Calculated properties

compound & symmetry & observed & theory & volume [Å³ per atom] \\
\hline
Pt2Se3 & C2/m & - & DFT-r2SCAN & 22 \\
Dy$_2$CoSi$_2$ & #12 & volume 18.75 Å³/atom (diffraction) & DFT-r2SCAN & 19 \\
BaMg$_2$Ga$_2$N$_4$ & #83 & - & DFT-r2SCAN & 13 \\
CaSc$_2$Rh$_4$Ge$_3$ & #115 & - & DFT-r2SCAN & 18 \\
Fe$_3$Ni & #123 & - & DFT-r2SCAN & 12 \\
PbErCuSe$_3$ & #62 & - & DFT-r2SCAN & 24 \\
WMo$_3$Sb$_4$O$_4$F$_{36}$ & #1 & - & r2SCAN+rVV10 & 14 \\
ScAl(BO$_3$)$_2$ & #148 & - & r2SCAN+rVV10 & 9 \\
NbW$_3$ & #225 & - & DFT-r2SCAN & 16 \\
SiTe$_3$ & #62 & - & r2SCAN+rVV10 & 34 \\
CdZn7In8Al8O32 & Fmm2 & - & r2SCANh & 12 \\
Na$_2$HgO$_2$ & #139 & volume 15.49 Å³/atom (diffraction) & r2SCAN+rVV10 & 15 \\